First-principles data

Fe2CoPd5 [P4/mmm], (100) plane strained biaxially by +0.75% by WC -> net moment 1.22 μB per atom
Cr2SbO6 [P42/mnm] by r2SCAN meta-GGA -> net moment 0.56 μB per atom
CdNi2Br6, two-dimensional structure, uniaxial strain ε_yy = +2%, y in-plane and ⊥ shortest lattice vector by GGA-PBEsol -> net moment 0.44 μB per atom
TiMnSi2 [Pmn21] by GGA-PBEsol -> net moment 0.23 μB per atom
CrBi2S2Te2, two-dimensional structure by PW91 -> net moment 0.57 μB per atom
La3TiAl2O9 [P4/mmm] by vdW-DF -> net moment 0.05 μB per atom
CrGe2S3 [Immm], ε_[001] = +1.2%, uniaxial by GGA-PBEsol -> net moment 0.67 μB per atom
vanadium diselenide [P-3m1], (0001) plane strained biaxially by +0.75% by DFT-LDA -> net moment 0.00 μB per atom
CdCrAlO4 [Imma] by PBE+U -> net moment 0.43 μB per atom
LaCrO3 [Pm-3m] by WC (remark: not the ground state) -> net moment 0.60 μB per atom
CdMnSe2 [Cm], -0.8% biaxial strain in the (010) plane by DFT-LDA -> net moment 0.00 μB per atom
barium iridate [Pm-3m] by GGA-PBE (remark: doubtful) -> net moment 0.15 μB per atom [expt.: BaIrO3 (C2/m): net moment = 0.006 μB/atom (a weak ferromagnet's, saturated only at 20 T, at 5 K)]
Ba5Ni5Sb [P-6m2] by GGA-PBE -> net moment 0.00 μB per atom
AuFeOTe [Cmme], -2.25% equibiaxial strain in (001), other strain components zero by GGA-PBE -> net moment 0.00 μB per atom
Mn2SeTe [P-6m2], (11-20) plane strained biaxially by +1% by DFT-LDA -> net moment 0.00 μB per atom
TaNbCo4 [P-3m1], (0001) plane strained biaxially by +2% by PW91 -> net moment 0.37 μB per atom
VNbO4 [Cmmm] by GGA-PBE -> net moment 0.31 μB per atom
V2WTiO8 [Pm] by GGA-PBEsol -> net moment 0.27 μB per atom
Co3Zn2O8 [P63mc], +1% equibiaxial strain in (0001), other strain components zero by r2SCAN meta-GGA -> net moment 0.23 μB per atom
Sr2ZrRuO6 [P4/mmm] by HSE06 hybrid DFT -> net moment 0.21 μB per atom
PbFe2ZrO6 [R3] by PBE+U -> net moment 0.00 μB per atom
LuVHg [I4mm] by GGA-PBE (remark: not the ground state) -> net moment 1.14 μB per atom
Co2VO5 [Cmc21] by PBE+U -> net moment 0.02 μB per atom
BaMnSb2 [I4/mmm], -0.75% uniaxial strain along [001] by GGA-PBEsol -> net moment 0.00 μB per atom